Computed values

When a slab model of the (110) surface of Ti₃Fe₂Pd (about 8 Å thick (on the ordered crystal's own axes), with Ru for the outermost Fe) is calculated with MGGAC, the work function is 4.7 eV.
When Ca substituting for Y (next to 6 Zn) in YZnSn in P63/mmc (1 in 12) is calculated with r2SCAN+D3(BJ)-ATM+SOC, the density of states within about 0.4 eV of the Fermi level is 0.141 states/eV per atom.
When the neutral V_Ga defect (site 3 of 6) in Ga₆NAs₄Sb in No. 8 (36-atom cell) is calculated with DFT-r2SCAN, the mean outward shift of the defect site's first shell of neighbours is -0.430 Å and the largest shift of a host atom is 1.664 Å.
When the Bi_P defect in enargite-type copper selenophosphate (1 in 4) is calculated with DFT-HSE06 (remark: doubtful), the calculated widest gap near the Fermi level is 0.646 eV. As measured, undoped Cu3PSe4 (Pmn21) has a band gap of 1.35 eV (optical band gap).
When Co₂₁Ni₂Pt in No. 71 is calculated with DFT-r2SCAN, the density is 9.734 g/cm³, the mean distance to the nearest neighbour is 2.463 Å, the lattice constant a is 4.998 Å, the lattice constant b is 7.053 Å, the lattice constant c is 15.00 Å and the mean distance from Pt to its 12 nearest neighbours is 2.542 Å.
When post-perovskite calcium iridate is calculated with optB88-vdW, the density of states within about 0.4 eV of the Fermi level is 0.529 states/eV per atom.
When the Ge_As defect in CuGa₃As₂Se₂ in No. 115 (1 in 8) is calculated with DFT-PBEsol, the calculated gap between filled and empty levels is 0.000 eV.
We ran DFT-PBEsol on the (101) surface of ordered Hf₀.₅Ti₁.₅Mn in No. 123 (5.7 Å film) (remark: doubtful) and found that its density of states within about 0.2 eV of the Fermi level is 1.106 states/eV per atom, its spin polarisation near the Fermi level is -8.84 % and its largest spin moment on one atom is 2.940 μB.